Simulation summary

1. SnCdTe3 [#160], neutral interstitial tellurium, pure-element reservoirs, 35-atom supercell: DFT (PBE) (remark: doubtful) formation energy 0.67 eV
2. epsilon-InSe [P-6m2], sheet, 1 layer: HSE06@PBE calculated smallest direct gap 2.438 eV; vs expt.: InSe (P-6m2): optical gap 2.84 eV (film, 1 layer, 300 K, photoluminescence)
3. HfPtSe2Te2 [P3m1]: r²SCAN+D3(BJ)-ATM density of states within about 0.4 eV of the Fermi level 0.143 states/eV per atom
4. Sn2Pb3GeP6 [#157]: MACE-MPA-0 (machine-learned potential) (remark: doubtful: it includes the strain energy of another functional's geometry) energy of mixing from PbSnP2 and PbGeP2 in the P3m1 structure -8.616 meV/atom
5. Cd6SSe5 [#146], antimony incorporated on the cadmium sublattice (site 3 of 4), 1 in every 12 substituted: r2SCAN meta-GGA substitution energy 3.05 eV
6. GeCrTe3, sheet: DFT (PBEsol) largest spin moment on one atom 2.988 μB
7. AsPTe3, neutral phosphorus vacancy in a sheet, 30-atom simulation cell: revPBE+D3(BJ) calculated widest gap near the Fermi level 0.404 eV, calculated gap between filled and empty levels 0.000 eV
8. AlIrRuTi [#35], neutral iridium antisite on the titanium site, (110) biaxial strain ε = +3.6%, 32-atom cell, relative to the pure elements: SevenNet-l3i5 (machine-learned potential) formation energy 1.66 eV
9. stishovite (SiO2) [P42/mnm], (001) surface, 4.0 Å film: DFT (PBEsol) calculated band gap 1.74 eV; vs expt.: bulk SiO2 (P42/mnm): optical gap 8.75 eV (single crystal, 290 K, optical absorption threshold)
10. ZnBeSeTe [#156]: DFT (PBE) calculated widest gap near the Fermi level 1.323 eV, calculated gap between filled and empty levels 1.323 eV
11. GaAl3In4S2Se6 [#156]: PET-OMat-S+D3(BJ) (machine-learned potential) bulk modulus 33 GPa
12. Ag3Tl [#225]: DFT (PBEsol) calculated band gap 0.00 eV
13. MoWP2O10 [P4mm]: PET-OMat-S (machine-learned potential) transverse speed of sound in a polycrystal 3.753 km/s, elastic Debye temperature 541.5 K
14. rutile NiF2 [P42/mnm], (001) surface, 7.7 Å film: DFT (PBEsol) (remark: doubtful) surface energy 0.87 J/m2
15. MgCaS2 [#166], (11-20)-oriented surface, 3.8 Å slab: HSE06@PBE electron affinity 2.17 eV
16. hexagonal TaSi2, (0001)-oriented surface, 4.4 Å slab: DFT (PBEsol) (remark: doubtful: it includes the strain energy of another functional's geometry) surface energy 2.46 J/m2
17. 2H-SnS2, 2D sheet, 4-layer: rev-vdW-DF2 ionization energy 6.80 eV; vs expt.: SnS2 (P-3m1): ionisation energy 6.44 eV (single crystal, 300 K, slight surface contamination, possible band bending, XPS)
18. Mo3CrN4 [P-3m1], (10-10) surface, 4.9 Å film: DFT (PBEsol) (remark: doubtful) mean distance to the nearest neighbour 2.028 Å, distance between the film's outermost nuclei 4.111 Å, shortest distance between two atoms 1.909 Å
19. rhombohedral TiBaO3 [#160], neutral interstitial titanium, 35-atom simulation cell: HSEsol calculated widest gap near the Fermi level 1.934 eV, calculated gap between filled and empty levels 0.000 eV, net spin moment of the cell 2 μB, largest spin moment on one atom 0.750 μB; vs expt.: undoped TiBaO3 (phase not stated): band gap 3.41 eV (polycrystal, thermal gap extrapolated to 0 K from high-temperature redox enthalpies, high-temperature equilibrium conductivity)
20. MgSbSe3 [#148]: PET-MAD-S 1.6+D3(BJ) (machine-learned potential) (remark: without LO-TO splitting) highest zone-center phonon frequency 264 cm-1
21. Sc3In5N8 [#35], zinc incorporated on the indium sublattice (site 3 of 4), dopant: Zn, 20%: PW91 (remark: doubtful) net spin moment of the cell 0.201 μB, largest spin moment on one atom 0.065 μB
22. ZnCdAl4O8 [F-43m], neutral Cd-on-Al antisite, 28-atom cell, from the pure elements: DFT (PBEsol) (remark: doubtful) formation energy 7.32 eV
23. FePt2Ni [Pmmm], (110) surface, 6.5 Å film: EAM (force field) surface energy 2.42 J/m2
24. Hf4CN [Cmmm], (100) surface, 11.4 Å film: DFT (PBE) calculated band gap 0.00 eV
25. Al2Ga3P3As2 [#8]: r2SCAN meta-GGA formation energy -0.57 eV/atom
26. BSb, 2D sheet: DFT (PBEsol) ionization energy 4.57 eV
27. rock-salt ScN [#225], (001)-oriented surface, 11.3 Å slab: LAK calculated band gap 0.59 eV; vs expt.: bulk ScN (Fm-3m): band gap 0.9 eV
28. PdAgLi2 [#225]: DFT-LDA density of states within about 0.2 eV of the Fermi level 0.226 states/eV per atom, mean Fermi velocity 9.286 10⁵ m/s
29. Ti4SSe7 [#6], phosphorus incorporated on the selenium sublattice (site 7 of 7), 1 in every 28 substituted: r2SCAN meta-GGA density of states within about 0.4 eV of the Fermi level 0.291 states/eV per atom
30. BeGeAsP [#6]: PBE+D3 calculated band gap 0.00 eV
31. TiZrN2 [#10], oxygen incorporated on the nitrogen sublattice (next to 2 Ti and 4 Zr), 1 in every 16 substituted: r2SCAN meta-GGA (remark: doubtful: it includes the strain energy of another functional's geometry) substitution energy -1.63 eV
32. Al2GaBN4 [#42], neutral boron antisite on the gallium site, pure-element reservoirs, 32-atom supercell: PET-OMat-S (machine-learned potential) formation energy -0.52 eV